DFT results

N5Ti4V [C2/m, No. 12], pH: 7 by a Pourbaix diagram (r²SCAN, with tabulated energies of ions and oxides) -> driving force to decompose in water at pH 7 and 0 V 0.89 eV per atom, share of its atoms other than O and H that dissolve or leave as gas at pH 7 and 0 V 50 %, volume of the solids with oxygen that it turns into at pH 7 and 0 V, over its own 1.7